Simulation summary

Compound  Symmetry  Case  Theory  Remark  Result  measured
Br2HNd  P63/mmc  -  the free ion's multiplets  -  free f ion's effective moment at 300 K 3.7 μB  -
Heusler Ni2NbGa  Fm-3m  -  r²SCAN  -  theoretical band gap 0.0 eV  band gap = 0 eV (a metal, no gap)
NdAl3(BO3)4  R32  -  HSE06, on the structure from r²SCANh, of the electrons alone, at long wavelengths  -  refractive index in HSE06 1.748; birefringence in HSE06 0.073  refractive index = 1.72 (huntite, along c)
Sc4Ru7Ge6 (scandium ruthenium germanide)  Im-3m  -  r²SCAN  -  volume 16 Å³ per atom  -
Pt2S3  R-3m  -  Ziman's formula (on r²SCAN's electron-phonon coupling, with PBEsol's spin-orbit correction)  -  rise of the phonon-limited resistivity with temperature at 300 K in r2SCAN, with any correction for spin-orbit coupling 0.369 % per K  -
CaY6Te8 (calcium yttrium telluride)  Fm-3m  -  r²SCAN+rVV10  -  formation energy -1.7 eV per atom  -
B2MgO6Ti  R-3  pair: Mg Ti  PET-MAD scaled to r²SCAN, in a cluster expansion on structures that the potential relaxed and DFT didn't  -  disordering temperature by a learned potential's cluster expansion, scaled to DFT 3500 K; temperature of full disorder by a learned potential's cluster expansion, scaled to DFT 3690 K; share of antisites at 1000 K by a learned potential's cluster expansion, scaled to DFT 0.0 %; ordering energy by a learned potential's cluster expansion, scaled to DFT 47 meV per atom  -
triclinic perovskite bismuth nickelate  -  -  Boltzmann equation in r²SCAN+U  without scattering by spins  ratio of the best direction's lattice thermal conductivity to the worst's at 300 K by the Boltzmann equation in r2SCAN+U 1.47; lattice thermal conductivity in its worst direction at 300 K by the Boltzmann equation in r2SCAN+U 2.62 W/(m K); mean lattice thermal conductivity in r2SCAN+U at 300 K 3.18 W/(m K)  -
Ag2GeS3  Cmc21  -  strained cells' levels (r²SCAN, without spin-orbit coupling)  -  holes' deformation potential 3.2 eV  -
CaCu3Sn4O12 (calcium copper tin oxide)  Im-3  -  r²SCAN+U  -  mean linear thermal expansion at 300 K in the full quasi-harmonic approximation by r2SCAN+U 6.3 10⁻⁶/K; share of the positive part of the expansion at 300 K that modes with a negative Grüneisen parameter cancel, by r2SCAN+U 0.00 %  -
GaAlN2 (gallium aluminum nitride)  P3m1  -  Boltzmann equation in r²SCAN  -  share of the lattice thermal conductivity that is tunnelling between modes at 300 K by the Boltzmann equation in r2SCAN 0.03 %; ratio of the best direction's lattice thermal conductivity to the worst's at 300 K by the Boltzmann equation in r2SCAN 1.60; lattice thermal conductivity in its worst direction at 300 K by the Boltzmann equation in r2SCAN 133.14 W/(m K); mean width of the phonons, as a share of their frequency, at 300 K by the Boltzmann equation in r2SCAN 0.31 %; mean lattice thermal conductivity at 300 K by the Boltzmann equation in r2SCAN 186.55 W/(m K); mean lattice thermal conductivity in r2SCAN at 300 K in grains of 20 nm 19.6 W/(m K)  -
Ga8GeO14 (011)  Pmc21  -  r²SCAN  may be polar  surface energy 1.1 J/m²  -
BBa3O3P  P63/mmc  -  r²SCAN  -  electronic permittivity by r2SCAN 4.71  -
As2TeY3  P-3m1  -  r²SCAN  -  shear modulus 50 GPa; Young's modulus 123 GPa  -
AgHg2GaTe4 (silver mercury gallium telluride)  I-42m  -  r²SCAN  -  formation energy -0.3 eV per atom  -
Mg6O8Si (100)  Fm-3m  -  r²SCAN  -  surface energy 1.0 J/m²  -
Ge2O6Sn (110)  C2/c  -  r²SCAN+rVV10  -  surface energy 1.1 J/m²  -
Rb3AuGe4  Pmmn  -  HSE  -  theoretical least direct gap 1.49 eV  -
La-Ni-Zn compound La12Ni6Zn  Im-3  -  isotropic Eliashberg theory in r²SCAN  -  superconducting temperature by isotropic Eliashberg theory in r2SCAN, with any correction for spin-orbit coupling 4.6 K  -
bismuth tungstate  C2/m  -  r²SCAN+rVV10  -  formation energy -1.9 eV per atom  Bi2WO6 (Pca21): formation enthalpy = -1.659 eV/atom (oxide-melt solution calorimetry)
Cu2In2TeS3  C2  -  r²SCAN  -  electronic permittivity by r2SCAN 10.13  -
Pd-Zn-Al compound Pd5ZnAl2  Pbam  -  r²SCAN+rVV10  -  formation energy -0.7 eV per atom  -
Lu3CuO6  P-1  -  HSE  -  theoretical least direct gap 2.43 eV; theoretical band gap with spin-orbit coupling 2.00 eV; density 9.25 g/cm³; energy above competing phases 61 meV/atom  -
GePbS3  P21/c  -  AMSET (on r²SCAN's bands)  -  mobility of electrons in the photodiode 6.7 cm²/(V s); mobility of holes in the photodiode 10.2 cm²/(V s)  -
Li3Ba2TaN4  C2/c  -  r²SCAN  -  net magnetic moment 0.0 μB per atom  -
Mg-Cd-In compound Mg2CdIn5  Pbam  -  r²SCAN  -  spread of the superconducting gap over the Fermi surface in r2SCAN, with any correction for spin-orbit coupling 37 %; London penetration depth without defects in r2SCAN, with any correction for spin-orbit coupling 32 nm; coherence length without defects in r2SCAN, with any correction for spin-orbit coupling 534 nm; product of λ and the phonons' mean square energy in r2SCAN, with any correction for spin-orbit coupling 74 meV²; logarithmic mean energy of the phonons that couple 7.6 meV  -
AsCu3S3Se (20-1)  Cm  -  r²SCAN  -  surface energy 0.3 J/m²  -
CsCuMgS2 (cesium copper magnesium sulfide)  I-4m2  -  r²SCAN  -  formation energy -1.2 eV per atom  -
Ni3Pt2B2  C2/m  -  r²SCAN  -  width of the hyperbolic range of photon energy 0.00 eV; chroma C* 8; lightness L* 80; redness a* 0.00; yellowness b* 8; least plasma energy over polarisations 3.85 eV  -
SrCu2O2 (strontium copper oxide)  I41/amd  -  r²SCAN+rVV10 with independent particles and HSE06's gap, at 589 nm  -  birefringence at 589 nm, if that lies below the direct gap 0.087; refractive index at 589 nm, if that lies below the direct gap 2.37  -
CsPrHgSe3 (cesium praseodymium mercury selenide)  Cmcm  -  HSEsol  4f levels left out  theoretical least direct gap 2.19 eV; theoretical band gap with spin-orbit coupling 2.08 eV  -
Gd2SnO5 (gadolinium tin oxide)  C2/c  -  HSE06, on the structure from r²SCAN+U  -  electronic permittivity 3.92  -